crystal & symmetry & system & method & remark & result & observed \\
\hline
LiOH (lithium hydroxide) & P4/nmm, No. 129 & under uniaxial strain of -0.8% in the [110] direction & r2SCAN+D3(BJ) & - & lowest zone-center optical phonon frequency (negative if imaginary) 291.2 1/cm; average ε$_∞$ 2.247; direction-averaged n(0) 1.499 & unstrained LiOH (P4/nmm): refractive index = 1.464 (at 589 nm) \\
Hf$_3$Zr$_3$SiN$_7$ & I4mm, No. 107 & - & PET-OMAD-S (machine-learned potential) & - & lowest zone-center optical phonon frequency (negative if imaginary) -371.4 1/cm & - \\
ordered Ge$_{0.75}$Si$_{0.25}$ & P2/m, No. 10 & - & r2SCAN & - & lowest zone-center optical phonon frequency (negative if imaginary) 65.87 1/cm & - \\
BaCuTiO4 & I4mm & - & MACE-MPA-0 (machine-learned potential) & - & lowest zone-center optical phonon frequency (negative if imaginary) -284.5 1/cm & - \\
RbKBrI & P4/mmm, No. 123 & - & revPBE+D3 & - & lowest zone-center optical phonon frequency (negative if imaginary) 26.77 1/cm & - \\
Pt$_3$Cd$_3$Sn$_2$ & Pm, No. 6 & - & MACE-MPA-0 (machine-learned potential) & doubtful: it relaxed to a cell whose proportions differ from the given one's by over 8% & lowest zone-center optical phonon frequency (negative if imaginary) 49.83 1/cm & - \\
Al$_4$As$_3$Bi & P3m1, No. 156 & - & SevenNet-l3i5+D3(BJ) (machine-learned potential) & - & lowest zone-center optical phonon frequency (negative if imaginary) 33.91 1/cm & - \\
FeSi-type ruthenium monosilicide & - & - & PET-OMAD-S (machine-learned potential) & - & lowest zone-center optical phonon frequency (negative if imaginary) 138.2 1/cm & - \\
Cu2InGaO4 & P-3m1 & - & MACE-MPA-0 (machine-learned potential) & - & lowest zone-center optical phonon frequency (negative if imaginary) 44.72 1/cm & - \\
Au2ZnO4 & I41/amd & - & PBEsol & - & lowest zone-center optical phonon frequency (negative if imaginary) 53.47 1/cm & - \\
TiMoN$_2$ & C2/m, No. 12 & - & PBEsol & - & lowest zone-center optical phonon frequency (negative if imaginary) 87.84 1/cm & - \\
MgSn3O4 & Cm & - & PBE & - & lowest zone-center optical phonon frequency (negative if imaginary) 58.68 1/cm & - \\
Mg4SiGe & P4/mmm & -3% uniaxial strain along [100] & PBE & - & lowest zone-center optical phonon frequency (negative if imaginary) 139.3 1/cm & - \\
beta-MoGe2 & I4/mmm & - & PET-MAD-S 1.6 (machine-learned potential) & - & lowest zone-center optical phonon frequency (negative if imaginary) 182.1 1/cm & - \\
MgCuZnO$_3$ & P3m1, No. 156 & - & PBEsol & - & lowest zone-center optical phonon frequency (negative if imaginary) 72.94 1/cm & - \\
LiSbTe$_2$ & R$\bar{3}$m, No. 166 & - & PET-OMAD-S (machine-learned potential) & - & lowest zone-center optical phonon frequency (negative if imaginary) 51.82 1/cm & - \\
Ti$_2$Al$_3$C$_4$ & P6$_3$/mmc, No. 194 & - & MACE-MPA-0 (machine-learned potential) & - & lowest zone-center optical phonon frequency (negative if imaginary) 72.84 1/cm & - \\
CsKMnF$_6$ & F$\bar{4}$3m, No. 216 & - & MACE-MPA-0 (machine-learned potential) & - & lowest zone-center optical phonon frequency (negative if imaginary) 61.03 1/cm & - \\
KSnH$_3$ & Pm$\bar{3}$m, No. 221 & - & PBEsol & - & lowest zone-center optical phonon frequency (negative if imaginary) -1035 1/cm & - \\
ZnReN$_2$ & P6$_3$/mmc, No. 194 & - & PET-MAD-S 1.6 (machine-learned potential) & doubtful: it relaxed to a cell whose proportions differ from the given one's by over 8% & lowest zone-center optical phonon frequency (negative if imaginary) 52.69 1/cm & - \\
3R-molybdenum diselenide & - & (0001) plane strained biaxially by +1% & PBE+D3(BJ) & - & lowest zone-center optical phonon frequency (negative if imaginary) 167.3 1/cm; average ε$_∞$ 14.88; direction-averaged n(0) 3.858 & unstrained MoSe2 (2H, P63/mmc): electronic permittivity = 17.1 (in the basal plane, infrared reflectivity); unstrained MoSe2 (P63/mmc): refractive index = 4.22 \\
BiF3 & Fm-3m & - & PBE & - & lowest zone-center optical phonon frequency (negative if imaginary) -141.0 1/cm & - \\
CsCl-type MgPd & - & under uniaxial strain of +2% in the [001] direction & r2SCAN & - & lowest zone-center optical phonon frequency (negative if imaginary) 245.3 1/cm & - \\
ordered HgS$_{0.875}$Se$_{0.125}$ & P3m1, No. 156 & - & Stillinger-Weber (force field) & - & lowest zone-center optical phonon frequency (negative if imaginary) 19.66 1/cm & - \\